When a (11-1) slab of IrB₂ (iridium diboride) (C2/m, No. 12) is calculated with r2SCAN+rVV10, the surface energy σ is 1.41 J/m2.
We ran VASP (RPBE) on Pd3Pt/Rh(111) at −1.3% strain, 50 °C and found that its d-band centre position Ed is -2.06 eV, its minimum exchange energy with the second layer is 0.37 eV, its CO–metal stretching vibration frequency in the atop geometry is 484 cm⁻¹, its desorption temp. is 350 K and its CO coverage θ is 0.25 ML.
When YMgGeH (P-6m2, No. 187) is calculated with DFT (r2SCAN), the total magnetic moment per atom is 0.00 Bohr magnetons per atom.
We ran r2SCAN+rVV10 on Pd₅Au₂Bi (I4/mmm, No. 139) and found that its ρ_calc is 14.29 g/cm^3, its cohesive energy per atom is 4.19 eV per atom and its total DOS at the Fermi energy is 0.423 per eV per atom.
We ran DFT (r2SCAN) on KBaScGe2O7 (Cc) and found that its ρ_calc is 4.61 g/cm^3, its energy above the lowest-energy combination of other phases is -3 meV atom⁻¹ and its cohesive energy per atom is 5.46 eV per atom.
When Mo2CuAl5 (P42/nnm) is calculated with DFT (r2SCAN), the ΔHf is -0.33 eV per atom.
When the (100) surface of RhTaO4 (I41md) is calculated with DFT (r2SCAN), the surface energy σ is 1.24 J/m2.
We ran r2SCAN+rVV10 on CrB-type YbSi (Cmcm) and found that its ρ_calc is 7.77 g/cm^3, its energy above the lowest-energy combination of other phases is -41 meV atom⁻¹, its cohesive energy per atom is 4.29 eV per atom and its total DOS at the Fermi energy is 1.03 per eV per atom. In experiments on YbSi (Cmcm), the density is 8.169 g/cm³ (X-ray).
When Mg₃V₂O₈ (magnesium orthovanadate) (R-3m, No. 166) is calculated with DFT (r2SCAN), the ΔHf is -2.82 eV per atom.
We ran DFT (r2SCAN) on Rb₄SiO₄ (rubidium orthosilicate) (I-4, No. 82) and found that its ρ_calc is 3.85 g/cm^3 and its cohesive energy per atom is 4.20 eV per atom.
We ran DFT (r2SCAN) on La₂Ni₃ (Cmce, No. 64) and found that its volume is 18.9 Å3/atom. In the lab, La2Ni3 (Cmce) shows a volume of 19.68 Å³/atom (diffraction).
We ran DFT (r2SCAN) on the (001) surface of CaPd2Si2 (I4/mmm) and found that its surface energy σ is 1.33 J/m2.
When ThCo2GeAs (I4mm) is calculated with DFT (r2SCAN) (remark: the magnetic order is undecided), the largest atomic magnetic moment is 1.02 Bohr magnetons, the μ0M is 0.25 T, the abs(P(EF)) is 2 % and the magnetic energy difference ΔE = E_other − EFM (lowest-energy other order) is 3 meV per magnetic atom.
When CsSrSb (P4/nmm) is calculated with r2SCAN+rVV10, the ρ_calc is 4.02 g/cm^3, the energy above the lowest-energy combination of other phases is -48 meV atom⁻¹ and the cohesive energy per atom is 2.84 eV per atom.
We ran r2SCAN+U, with Gd³⁺ and U = 5 eV on α-gadolinium metaborate (U: 5, valence: 3) and found that its top of the occupied 4f states (r2SCAN+U) is -5.0 eV and its energy position of the first unoccupied 4f state from r²SCAN+U is 6.7 eV.
We ran DFT (r2SCAN) on LaPdGa₂ (Cmcm, No. 63) and found that its ΔHf is -0.80 eV per atom.
When Bi₂CoAlO₆ (R3, No. 146) is calculated with r2SCAN+U (remark: without LO-TO splitting), the maximum zone-center phonon frequency (no LO-TO splitting) is 718 cm⁻¹.
When CuBr:Li ([Li] = 10^20.5 cm⁻³, growth temperature 100 °C, anion share 1) is calculated with HSE (33% exact exchange) defect energies in mass action (remark: an upper limit), the base-10 logarithm of the compensating charge per cubic centimeter is 12.
When Ra₃Ac₄O₉ (R3, No. 146) is calculated with DFT (r2SCAN), the volume is 22.0 Å3/atom.
We ran r2SCAN+rVV10 on the (011) surface of LaCuS2 (P21/c) and found that its surface energy σ is 0.73 J/m2.
When PbFCl-type barium hydride bromide is calculated with an estimate of Eu²⁺'s light (r2SCAN+U ΔSCF and a learned potential's force constants), the estimated ΔE_Stokes(Eu²⁺) is 0.76 eV and the predicted full width at half maximum of Eu²⁺ emission at room temperature is 387 meV.
When the (101) surface of AlSbO4 (P21212) is calculated with r2SCAN+rVV10, the VBM depth below vacuum is 8.13 eV.
We ran r2SCAN+rVV10 on Sr₂Th₈Co₅Ni₃ (Pmm2, No. 25) (no spin) and found that its ΔHf is -0.18 eV per atom.
We ran VASP (PBEsol, Makov-Payne) on O in Al41Ga5In2N48 and found that its depth of the (+/−) level is -0.480 eV and its energy for optical ionization is 0.888 eV.
When BiBO₃ (bismuth orthoborate) (R-3c, No. 167) is calculated with r2SCAN+rVV10, the calculated energy band gap is 2.98 eV.
When Sc₂Ni₂SnSb (P-4m2, No. 115) is calculated with DFT (r2SCAN), the total magnetic moment per atom is 0.00 Bohr magnetons per atom.
We ran TASK on LiSrF3 (Pm-3m) and found that its calculated Eg^dir − Eg (TASK) is 0.00 eV.
We ran DFT (r2SCAN) on ZrCu₄In (F-43m, No. 216) and found that its total magnetic moment per atom is 0.00 Bohr magnetons per atom.
We ran vdW-DF3-opt2 on Tb₂SnI₂ (R-3m, No. 166) (remark: 4f moments left out) and found that its total magnetic moment per atom is 0.00 Bohr magnetons per atom.
When Na₃PO₄ (trisodium phosphate) (I-43m, No. 217) is calculated with DFT (r2SCAN), the total magnetic moment per atom is 0.00 Bohr magnetons per atom.
When Y2AlGe (Amm2) is calculated with DFT-PBE, the volume is 23.9 Å3/atom.
When GaAs with 40% GaP, doped with 10^17.15 cm⁻³ Be, grown at 600 °C with anion share 0.7 is calculated with our DFT code (r2SCAN), the log10 of the hole concentration in cm⁻³ is 17.12 and the supersaturation Δμ is -0.893 eV.